Computed values

tetragonal PbSn4S2Te3 (I4mm) / r²SCAN / calculated minimum direct band gap: 0.243 eV
tetragonal ordered Sc0.5In0.5N (P4/mmm) / LDA / modulus of rigidity (Hill average): 128.8 GPa / Young's modulus E in the Hill approximation: 320.9 GPa / elastic stiffness coefficient c11: 408.9 GPa / elastic stiffness coefficient c12: 95.70 GPa / elastic stiffness coefficient c13: 136.3 GPa
rhombohedral rubidium lanthanum oxide RbLaO2 (R-3m) / LDA / density: 5.703 g/cm³ / avg. NN distance rNN: 2.551 Å / unit cell dimension a: 3.683 Å / c: 19.07 Å / average distance from the Rb site to its 6 nearest neighbors: 2.926 Å [experiment: a = 3.739, c = 19.64 Å (diffraction)]
orthorhombic lithium mercury chromium fluoride Li2HgCrF7 (Ima2) / r²SCAN / calculated band gap on the k-point mesh, which may exceed the true gap (0 if below 0.1 eV): 1.46 eV